{"formula": "2H-SnS2", "sg": "P-3m1", "xc": "PBE+D3(BJ)", "remark": "without LO-TO splitting", "maximum zone-center phonon frequency (no LO-TO splitting) [cm⁻¹]": 335, "experiment": "highest zone-centre phonon 339 cm⁻¹ (single crystal, room-temperature far-infrared reflectivity)"}
{"formula": "ordered Ge0.25Si0.75", "sg": "Pmc21", "xc": "Tersoff (force field)", "remark": "without LO-TO splitting", "maximum zone-center phonon frequency (no LO-TO splitting) [cm⁻¹]": 523, "experiment": "Ge0.25Si0.75 (diamond-type random alloy, Fd-3m): highest zone-centre phonon 502 cm⁻¹ (film, 300 K, Raman scattering)"}
{"formula": "ordered Hf0.5Zr0.5O2", "sg": "I41/a", "case": "+1.5% isotropic strain within the (001) plane", "xc": "DFT-PBEsol", "remark": "without LO-TO splitting", "maximum zone-center phonon frequency (no LO-TO splitting) [cm⁻¹]": 675}
{"formula": "ordered In0.5Ga0.5S", "sg": "R3m", "xc": "MACE-MPA-0+D3(BJ) (machine-learned potential)", "remark": "without LO-TO splitting", "maximum zone-center phonon frequency (no LO-TO splitting) [cm⁻¹]": 322}
{"formula": "PbZn3S4", "sg": "P3m1", "xc": "DFT-PBEsol", "remark": "without LO-TO splitting", "maximum zone-center phonon frequency (no LO-TO splitting) [cm⁻¹]": 334}
{"formula": "GeSi11", "sg": "P3m1", "xc": "SevenNet-l3i5 (machine-learned potential)", "remark": "without LO-TO splitting", "maximum zone-center phonon frequency (no LO-TO splitting) [cm⁻¹]": 437}
{"formula": "HfMo3N4", "sg": "P2/m", "xc": "DFT-PBE", "remark": "without LO-TO splitting", "maximum zone-center phonon frequency (no LO-TO splitting) [cm⁻¹]": 596}
{"formula": "K2CuAs", "sg": "Cmcm", "xc": "DFT-PBE", "remark": "without LO-TO splitting", "maximum zone-center phonon frequency (no LO-TO splitting) [cm⁻¹]": 264}
{"formula": "Ga2Te5", "sg": "I4/m", "xc": "DFT-PBEsol", "remark": "without LO-TO splitting", "maximum zone-center phonon frequency (no LO-TO splitting) [cm⁻¹]": 227}
{"formula": "Si2CGe", "sg": "P3m1", "case": "under uniaxial strain of -2.4% in the [0001] direction", "xc": "GFN1-xTB (tight binding)", "remark": "without LO-TO splitting", "maximum zone-center phonon frequency (no LO-TO splitting) [cm⁻¹]": 689}
{"formula": "epsilon-FeSi", "sg": "P213", "case": "at 8 GPa", "xc": "PET-OMAD-S (machine-learned potential)", "remark": "without LO-TO splitting", "maximum zone-center phonon frequency (no LO-TO splitting) [cm⁻¹]": 492, "experiment": "FeSi (cubic B20, P213) at ambient pressure: highest zone-centre phonon 436 cm⁻¹ (Raman scattering)"}
{"formula": "ordered Si0.5Ge0.5", "sg": "P21/m", "case": "+1.2% isotropic strain within the (001) plane", "xc": "CHGNet 0.3.0 (machine-learned potential)", "remark": "without LO-TO splitting", "maximum zone-center phonon frequency (no LO-TO splitting) [cm⁻¹]": 346, "experiment": "Si0.5Ge0.5 (diamond-type random alloy, Fd-3m): highest zone-centre phonon 490 cm⁻¹ (film, 300 K, Raman scattering)"}
{"formula": "Pb3SrNb2O9", "sg": "P-3m1", "xc": "MACE-MPA-0 (machine-learned potential)", "remark": "without LO-TO splitting", "maximum zone-center phonon frequency (no LO-TO splitting) [cm⁻¹]": 810}
{"formula": "Ta2O5", "sg": "I4/mmm", "xc": "DFT-PBE", "remark": "without LO-TO splitting", "maximum zone-center phonon frequency (no LO-TO splitting) [cm⁻¹]": 1016}
{"formula": "TiRe", "sg": "Cmmm", "xc": "PET-MAD-S 1.6 (machine-learned potential)", "remark": "without LO-TO splitting", "maximum zone-center phonon frequency (no LO-TO splitting) [cm⁻¹]": 262}
{"formula": "LaFeTi2O6", "sg": "I-42m", "xc": "MACE-MPA-0 (machine-learned potential)", "remark": "without LO-TO splitting", "maximum zone-center phonon frequency (no LO-TO splitting) [cm⁻¹]": 635}
{"formula": "FeSi-type RuSi", "sg": "P213", "xc": "SevenNet-0 (machine-learned potential)", "remark": "without LO-TO splitting", "maximum zone-center phonon frequency (no LO-TO splitting) [cm⁻¹]": 304}
{"formula": "ScBi2FeO6", "sg": "R3", "xc": "PET-OMat-S (machine-learned potential)", "remark": "not the ground state; without LO-TO splitting", "maximum zone-center phonon frequency (no LO-TO splitting) [cm⁻¹]": 633}
{"formula": "2H delafossite CuInO2", "xc": "DFT-PBEsol", "remark": "without LO-TO splitting", "maximum zone-center phonon frequency (no LO-TO splitting) [cm⁻¹]": 710, "experiment": "CuInO2 (3-layer polytype, R-3m): highest zone-centre phonon 678 cm⁻¹ (powder, Raman)"}
{"formula": "cotunnite-type TiO2", "xc": "DFT-PBEsol", "remark": "without LO-TO splitting", "maximum zone-center phonon frequency (no LO-TO splitting) [cm⁻¹]": 691, "experiment": "TiO2 (rutile, P42/mnm): highest zone-centre phonon 826 cm⁻¹ (Raman-active B2g mode)"}
{"formula": "PbSn2SSe2", "sg": "P-3m1", "case": "-1.2% isotropic strain within the (11-20) plane", "xc": "PET-OMat-S (machine-learned potential)", "remark": "without LO-TO splitting", "maximum zone-center phonon frequency (no LO-TO splitting) [cm⁻¹]": 188}
{"formula": "NaCuH2O2", "sg": "C2", "xc": "MACE-MPA-0+D3(BJ) (machine-learned potential)", "remark": "without LO-TO splitting", "maximum zone-center phonon frequency (no LO-TO splitting) [cm⁻¹]": 3461}
{"formula": "Na3PAs2Cl2", "sg": "Fmm2", "xc": "PET-OMAD-S (machine-learned potential)", "remark": "without LO-TO splitting", "maximum zone-center phonon frequency (no LO-TO splitting) [cm⁻¹]": 469}
{"formula": "Mg2GeSiO6", "sg": "R3", "xc": "SevenNet-l3i5 (machine-learned potential)", "remark": "without LO-TO splitting", "maximum zone-center phonon frequency (no LO-TO splitting) [cm⁻¹]": 721}
{"formula": "AgInPCl", "sg": "P3m1", "case": "+4.5% isotropic strain within the (10-10) plane", "xc": "DFT-PBE", "remark": "without LO-TO splitting", "maximum zone-center phonon frequency (no LO-TO splitting) [cm⁻¹]": 322}
{"formula": "CaLaAuSi3", "sg": "Amm2", "xc": "PET-MAD-S 1.6 (machine-learned potential)", "remark": "without LO-TO splitting", "maximum zone-center phonon frequency (no LO-TO splitting) [cm⁻¹]": 433}
{"formula": "MgSnN2", "sg": "R3m", "case": "on the lattice of MgGeN2", "xc": "DFT-r2SCAN", "remark": "without LO-TO splitting", "maximum zone-center phonon frequency (no LO-TO splitting) [cm⁻¹]": 785}
{"formula": "Hf2Ag", "sg": "I4/mmm", "case": "-1.5% biaxial strain in the (001) plane", "xc": "DFT-PBEsol", "remark": "doubtful: differences from other cells or methods may come from unequal k-meshes, smearings or other settings; without LO-TO splitting", "maximum zone-center phonon frequency (no LO-TO splitting) [cm⁻¹]": 159}
{"formula": "MgGeN2", "sg": "R3m", "case": "+1.6% biaxial strain in the (0001) plane", "xc": "DFT-r2SCAN", "remark": "without LO-TO splitting", "maximum zone-center phonon frequency (no LO-TO splitting) [cm⁻¹]": 822}
{"formula": "rock salt FeO", "xc": "MACE-MPA-0 (machine-learned potential)", "remark": "without LO-TO splitting", "maximum zone-center phonon frequency (no LO-TO splitting) [cm⁻¹]": 231, "experiment": "highest zone-centre phonon 320 cm⁻¹ (rock salt, inelastic neutron scattering)"}
{"formula": "InGaAlP3", "sg": "Cm", "xc": "GFN1-xTB (tight binding)", "remark": "without LO-TO splitting", "maximum zone-center phonon frequency (no LO-TO splitting) [cm⁻¹]": 396}
{"formula": "AuIn2", "sg": "P-3m1", "xc": "DFT (LDA)", "remark": "without LO-TO splitting", "maximum zone-center phonon frequency (no LO-TO splitting) [cm⁻¹]": 150}